Computed values

Pd5PtCu6 in C2/m by DFT-r2SCAN => colour CIELAB (L*) 84, colour CIELAB (a*) 0.00, colour CIELAB (b*) 5, colour CIELAB (C*) 5
In₂SnS₅ in P1 by r2SCAN+rVV10 => nearest neighbours (Sn–S) 2.35 Å, nearest neighbours (In–S) 2.37 Å
NaCrU₂O₈ in Cmmm by r2SCAN+U => energy of formation -2.85 eV per atom
Pt2Cu5Au2 in C2/m by DFT-r2SCAN => mean interband ε2 from 800 to 2500 nm 34
LaMg₆Si₂ in P4/mmm by DFT-r2SCAN => interband ε2 (0.5 eV) 61, interband ε2 (0.75 eV) 59, interband ε2 (1 eV) 53, interband ε2 (1.25 eV) 43, interband ε2 (1.5 eV) 34, interband ε2 (2 eV) 29
Tl₃TiCl₇ in Cm by r2SCAN + SOC => r2SCAN gap with the coupling 1.73 eV
CsTiAt₃ in P6₃/mmc by r2SCAN+rVV10 => electron density of states mass 3.2 m_e, effective density of conduction states at 300 K 1.4e+20 per cm³, distance to the next conduction band of its spin 0.00 eV, hole mass 2.9 m_e, hole density of states mass 3.9 m_e, effective density of valence states at 300 K 1.9e+20 per cm³
YRh₂Ge₂ in P4/nmm by DFT-r2SCAN => states at the Fermi level per eV per atom of its element (Y 4d) 0.75, states at the Fermi level per eV per atom of its element (Rh 4d) 0.44, states at the Fermi level per eV per atom of its element (Ge 4s) 0.048, states at the Fermi level per eV per atom of its element (Ge 4p) 0.37
ferroelectric lithium metaniobate in R3c by DFT-r2SCAN => shear modulus 67.1 GPa, Young's modulus 169 GPa, Poisson ratio 0.26, density 4.64 g/cm³, hydrostatic bulk modulus 116 GPa, universal anisotropy index 0.20 [experimental value: shear modulus = 66.86 GPa (trigonal, single crystal, 298 K, Hill average of single-crystal constants, adiabatic, ultrasonic pulse), Young's modulus = 170 GPa, Poisson's ratio = 0.25, density = 4.64 g/cm³ (298 K), bulk modulus = 112 GPa]
Hf₂PdPt in Pmn2₁ by DFT-r2SCAN => interband ε2 (3 eV) 10, interband ε2 (5 eV) 12
LaPt₂Ge in Pnma by DFT-r2SCAN => nearest neighbours (Pt–Ge) 2.54 Å, nearest neighbours (La–Pt) 3.07 Å
MnS₅F in P1 by DFT-HSE06 => calculated band gap 0.20 eV
NiRh4CuAl2 in P4/mmm by DFT-r2SCAN => resistivity times mean free path along worst axis 13.6 ×10⁻¹⁶ Ω m², spin polarisation of current 43 %
Zn₂Ti₃O₈ in R3̄m by DFT-r2SCAN => distance to the next valence band 0.17 eV
Y₅Ru₄In in P4/mmm by DFT-r2SCAN => electrons per atom (filled shells, In 5p) 2.2, band centre from the Fermi level (filled shells, In 5p) -1.98 eV
Sb2O3 in C2/m by r2SCAN+rVV10 => distance to the next valence band 0.35 eV
MgTiCoIr in F4̄3m by DFT-r2SCAN => sizes of spin moments (with spin-orbit coupling, Co) 1.15 μB
Ca3EuSb2O in I4mm by r2SCAN+rVV10 => net moment 1.00 μB per atom
Tl₃Zn₂F₇ in I4/mmm by DFT-r2SCAN => electrons per atom (filled shells, F 2p) 5.7, band centre from the valence band top (filled shells, F 2p) -2.96 eV
alpha-sodium ferrite in R3̄m by r2SCAN+U => net moment 0.00 μB per atom [experimental value: saturation moment per atom = 1.25 μB (in a saturating field, pulsed-field magnetization to 25 T)]
Ni₂Fe₃Sb(PO₄)₆ in R3 by r2SCAN+U => elastic constant (C11) 250 GPa, elastic constant (C12) 121 GPa, elastic constant (C13) 90.9 GPa, elastic constant (C33) 205 GPa, elastic constant (C44) 53.6 GPa, elastic constant (C14) 0.8 GPa
Y₂Al₃Si in Pmm2 by DFT-r2SCAN => energy of formation -0.58 eV per atom
C₆H₆ClN₃O₂ in Pc by r2SCAN+rVV10 => electrons per atom (filled shells, C 2p) 2.4, band centre from the valence band top (filled shells, C 2p) -5.59 eV, electrons per atom (filled shells, H 1s) 0.6, band centre from the valence band top (filled shells, H 1s) -5.94 eV, electrons per atom (filled shells, O 2p) 4.4, band centre from the valence band top (filled shells, O 2p) -3.80 eV
Zr2Ir3Pt3 in Pmmm by DFT-r2SCAN => volume 15.8 Å³ per atom